Computed values

Compound	Symmetry	System	observed	Theory	Calculated bandgap [eV]
orthorhombic Ge1 I4 Li2	Pnma	-	-	HSE06	2.48
trigonal Ga1 In1 N2	P3m1	-	In0.5Ga0.5N (alloy, wurtzite, P63mc): band gap 1.75 eV (film, 295 K, optical absorption)	HSE06	1.45
powellite (CaMoO₄)	-	-	band gap 3.79 eV (tetragonal scheelite, powder, UV-vis diffuse reflectance)	HSE06	4.88
rhombohedral Be1 Cu1 S3 Sc1	R3m	-	-	HSE06	1.81
orthorhombic Ge1 H2	Pnma	-	-	r²SCAN+rVV10	2.85
orthorhombic Bi1 Mg1 Na1 O4	Imma	-	-	HSE06	2.49
NaPO3	P21	-	-	HSE06	7.09
trigonal Cl6 Cs2 Hf1	P-3m1	-	Cl6 Cs2 Hf1 (Fm-3m): optical gap 5.6 eV (powder, photoluminescence excitation maximum of the intrinsic 375 nm emission)	DD-r²SCANH with spin-orbit coupling	7.45
tetragonal Cs1 In1 Sn1 Te4	I-4	-	-	HSE06	1.65
monoclinic Ge2 Se5 Tl2	C2/c	-	Ge2 Se5 Tl2 (monoclinic): band gap 2.0 eV	HSE06	2.12
monoclinic Cs1 Ga1 Se1 Te1	C2/m	-	-	DD-r²SCANH with spin-orbit coupling	3.07
monoclinic F2 O1 Zn2	C2/c	-	-	rev-vdW-DF2	1.45
hexagonal Pb1 Sc2 Te1	P-6m2	-	-	r²SCAN+rVV10	0.00
orthorhombic Nb2 S4 Zn1	Pmc2₁	-	-	HSE06	0.22
orthorhombic Ag1 S3 Ta1	Cmcm	-	-	HSE06	0.39
Lu2CoBe2B6	Cmmm	-	-	r²SCAN	0.00
tetragonal Cl4 K2 Te1	P4/mmm	-	-	HSE06	2.11
monoclinic K1 Mn2 Sb1 Se1	C2/m	-	-	HSE06	1.32
Ba2SrO3	Immm	-	-	r²SCAN+rVV10	2.49
monoclinic As2 Li1 O7 P1	P2₁	-	-	r²SCAN	4.51
tetragonal Al4 In1 Li3 Te8	P-4	-	-	HSE06	1.06
Cs4AgCl3	P4/mmm	-	-	r²SCAN+rVV10	1.82
Hf3F11	C2	-	-	r²SCAN	0.84
anatase-type SnO₂	I4₁/amd	-	SnO2 (P42/mnm): band gap 3.54 eV	HSE06	3.46
Tl2Se2S	Cmc21	-	-	HSE06 with spin-orbit coupling	0.74
rhombohedral Ag2 Sr2 Te1	R-3m	-	-	r²SCAN+rVV10	0.00
MnFe4CoSi2	Pmm2	-	-	r²SCAN	0.00
hexagonal Bi2 S3	P6₃mc	-	Bi2 S3 (Pnma): band gap 1.3 eV (298 K)	evGW0	1.44
orthorhombic S1 Se1 Sn2	Pmc2₁	-	-	HSE06	1.03
monoclinic Ba2 Fe1 I1 O6	Cm	-	-	r²SCAN	0.97
monoclinic C2 Ca1 N2 S2	C2/m	start: r²SCAN	-	GW (G₀W₀@r²SCAN)	5.26
cubic Au3 N1	Pm-3m	-	-	HSE06	1.24